Computed values

| crystal | symmetry | functional | volume [Å³/atom] | measured |
|---|---|---|---|---|
| cesium tetrafluoroaurate(III) | Pm3̄m | r2SCAN meta-GGA | 31.4 | - |
| Sr₃Fe₃O₈ | C2/m | r²SCAN+U+rVV10 | 12.5 | - |
| Na₅InS₄ | C2 | r2SCAN meta-GGA | 24.9 | - |
| Sm₂CrN₃ | Immm | DFT (PBE) | 13.8 | - |
| FeTi₂VO₇ | Cc | r²SCAN+U | 10.2 | - |
| MDH | Pmn2₁ | DFT (PBE) | 8.0 | Mg(OH)2 (P-3m1): volume = 8.20 Å³/atom (diffraction) |
| Cs2CoCl6 | I4/mmm | r²SCAN+U+rVV10 | 28.2 | - |
| La₂VTe₄ | Pbam | DFT (PBE) | 32.4 | - |
| Li5Mg3MoO8F | P1 | r2SCAN meta-GGA | 9.0 | - |
| Ta₂Ni₂In | P4/mbm | r2SCAN meta-GGA | 15.3 | - |
| technetium(III) bromide | R3̄c | r²SCAN+rVV10 | 24.5 | TcBr3 (Pmmn): volume = 26.39 Å³/atom (149 K, diffraction) |
| thallium monoiodide | Fd3̄m | r²SCAN+rVV10 | 36.9 | TlI (Pm-3m): volume = 36.99 Å³/atom (diffraction) |
| Li₃Ca₃AsP₂ | P6̄2m | r2SCAN meta-GGA | 19.8 | - |
| Cu2MoS4 | I-42m | DFT (PBE) | 24.9 | - |
| Li2Mn5Ga5 | P4/mmm | r2SCAN meta-GGA | 14.4 | - |
| MnO₃Cl | Cmc2₁ | r²SCAN+rVV10 | 16.4 | - |
| Na₂LiScO₂(N₃)₂ | Cm | r²SCANh | 11.4 | - |
| Ba₂Co₃O₇ | P4̄2₁m | r²SCAN+U | 16.2 | - |
| Sr2SbI | P63/mmc | r2SCAN meta-GGA | 40.6 | - |
| Zr₃Cu₄Ge₄ | Immm | DFT (PBE) | 16.0 | - |
| tantalum orthoborate | I4₁/amd | DFT (PBEsol) | 8.8 | volume = 8.82 Å³/atom (diffraction) |
| InSiTe3 | R-3 | HSE06 hybrid DFT | 34.1 | - |
| KCaCu₂P₂ | P6₃/mmc | r2SCAN meta-GGA | 20.5 | - |
| Sr2Gd2O5 | R-3m | r2SCAN meta-GGA | 15.6 | - |
| CsTlMgSe₂ | I4̄m2 | HSEsol | 33.2 | - |
| Tb₃HO₄ | P6̄m2 | r2SCAN meta-GGA | 13.7 | - |
| Y₆NiGa₂ | Immm | r2SCAN meta-GGA | 26.0 | - |
| K2LuTe2Cl | P63/mmc | r²SCAN+rVV10 | 32.9 | - |
| LiMn2F5 | Cmcm | r²SCAN+U | 13.5 | - |
| PuCoC₂ | Amm2 | r2SCAN meta-GGA | 12.3 | - |
| CsXeF₃ | P6₃/mmc | r²SCANh | 28.9 | - |
| GeSiH2 | P213 | r2SCAN meta-GGA | 15.8 | - |